Simulation summary

Within r²SCAN, spinel ZnGa2O4 (#227) (temperature: 300) is found to have a lattice thermal conductivity along the c axis at 300 K (BTE, r2SCAN) of 23.68 W/(m K). When it is measured, the thermal conductivity is 19.46 W/(m K) (polycrystal, 295 K). Within r²SCAN+DMFT at 600 K, paramagnetic, with an assumed rate for phonons, V6O7 (#148) (double counting: following, bands: r2scan, kelvin: 600) is found to have a thermopower at 600 K from DMFT of 85 uV/K. Within r²SCAN, a (01-12)-oriented surface of Pd4ZnAl3 (#146) is found to have a γ_surf of 1.7 J m⁻². Within r²SCAN+rVV10, BaAg2SnTe4 (#23) is found to have a net spin moment of 0.0 μB per atom. double perovskite La2MgGeO6 (temperature: 300) was studied in r²SCAN, where its lattice thermal conductivity along the c axis at 300 K (BTE, r2SCAN) equals 3.71 W/(m K). chalcopyrite MgSnSb2 (carriers: electrons) was studied in a thermal average over PBEsol's bands (fitted to HSE06's, with spin-orbit coupling), where its electron conductivity mass m*c from the HSE06 band structure equals 0.262 m₀. Within Boltzmann equation in r²SCAN+U, GaTiSbO6 (#102) (temperature: 300) is found to have an average lattice thermal conductivity at 300 K from the Boltzmann transport equation with r2SCAN+U of 14.81 W/(m K), a lattice thermal conductivity along the least conductive direction at 300 K (BTE, r2SCAN+U) of 13.98 W/(m K), a κL,max/κL,min at 300 K from the r²SCAN+U phonon BTE of 1.18, a mean relative phonon linewidth at 300 K (BTE, r2SCAN+U) of 1.57 % and a proportion of κ_lat due to intermode phonon tunnelling at 300 K (Boltzmann transport, r²SCAN+U) of 3.82 %. Within r²SCAN, MgAl3B8 (#191) is found to have a mean atomic volume of 9 A^3/atom. Within r²SCAN, Cu2GaAlS4 (#82) is found to have a mean atomic volume of 18 A^3/atom. Cu2ZnSnSe2S2 (#42) was studied in HSE06, where its theoretical minimum vertical gap between the valence and conduction bands equals 0.91 eV, its density equals 5.09 g/cm^3 and its energy relative to competing phases equals 11 meV/atom. Cs5V2Se6 (#12) was studied in PBEsol (remark: the magnetic order is undecided), where its net spin moment equals 0.1 μB per atom. Li2MgSiTe4 (#82) was studied in r²SCAN (remark: without LO-TO splitting), where its highest phonon wavenumber at q = 0 (without LO–TO splitting) equals 359 cm⁻¹. Within r²SCAN, of the electrons alone, at long wavelengths, griceite (LiF) is found to have a birefringence magnitude of 0.000 and an optical refractive index of 1.412. As measured, LiF (Fm-3m) has a refractive index of 1.39 (visible spectrum). FeSbSe (P21/c) was studied in r²SCAN+rVV10, where its density equals 7.99 g/cm^3, its energy relative to competing phases equals 81 meV/atom and its cohesive energy Ec equals 3.65 eV/atom. In experiments on it, the density is 7.65 g/cm³ (arsenopyrite type, 298 K, X-ray density). Within r²SCAN+rVV10, Bi2GeTeO8 (#2) is found to have a shear modulus of elasticity of 76 GPa and an elastic modulus of 190 GPa. Within r²SCAN+U, CdZn3Ni4Pd2Pt2O16 (#25) is found to have a net spin moment of 0.0 μB per atom.